HSE06 gives Cu2HgTiS4 (space group I-42m) a volume of 20.5 Å³/atom.
PET-OMat-S (machine-learned potential) predicts that tetragonal Mn2CoZn (space group P4mm, #99) (at 2.5 GPa) has a volume of 11.6 Å³/atom.
r²SCAN predicts that tetragonal CaAu2Ge2 (space group I4/mmm, #139) has a volume of 20.4 Å³/atom. In experiments on CaAu2Ge2 (I4/mmm), the volume is 20.08 Å³/atom (diffraction).
r²SCAN gives rhombohedral ordered MgS0.5Te0.5 (space group R3m, #160) a volume of 27.9 Å³/atom.
SevenNet-0 (machine-learned potential) gives monoclinic ordered MgSb0.5As1.5 (space group C2, #5) a volume of 26.3 Å³/atom.
PET-MAD-S 1.6 (machine-learned potential) predicts that trigonal Sc2PtGa3 (space group P3m1, #156) has a volume of 18.0 Å³/atom.
r²SCAN-L gives orthorhombic RhPt2 (space group Immm, #71) a volume of 15.1 Å³/atom.
GGA-PBEsol gives rhombohedral Mg2Ge3S3Se2 (space group R-3m, #166) a volume of 19.7 Å³/atom.
r²SCAN gives tetragonal NaCd2GaSe4 (space group I-4, #82) a volume of 27.9 Å³/atom.
HSE06 predicts that orthorhombic Y2AlSi2 (space group Immm, #71) (+0.5% biaxial strain in the (001) plane) has a volume of 20.4 Å³/atom. Measurements on unstrained Y2AlSi2 (Immm) find a volume of 20.17 Å³/atom (diffraction).
SevenNet-l3i5 (machine-learned potential) predicts that orthorhombic SnO2 (space group Pbca, #61) (+1.5% biaxial strain in the (001) plane) has a volume of 11.6 Å³/atom. In the lab, unstrained SnO2 (P42/mnm) shows a volume of 11.92 Å³/atom (diffraction).
r²SCAN-L predicts that hexagonal CaLa3 (space group P-6m2, #187) has a volume of 39.0 Å³/atom.
GGA-PBEsol predicts that rock-salt SrSe (space group Fm-3m) has a volume of 29.7 Å³/atom. As measured, it has a volume of 30.23 Å³/atom (diffraction).
GGA-PBEsol predicts that trigonal In3BN3P (space group P3m1, #156) has a volume of 14.6 Å³/atom.
GGA-PBEsol predicts that tetragonal ordered Ba0.5Sr0.5Te (space group P4/mmm, #123) (-2% uniaxial strain along [001]) has a volume of 38.6 Å³/atom.
r²SCAN+rVV10 predicts that TaTi2Al4 (space group I4/mmm) has a volume of 16.1 Å³/atom.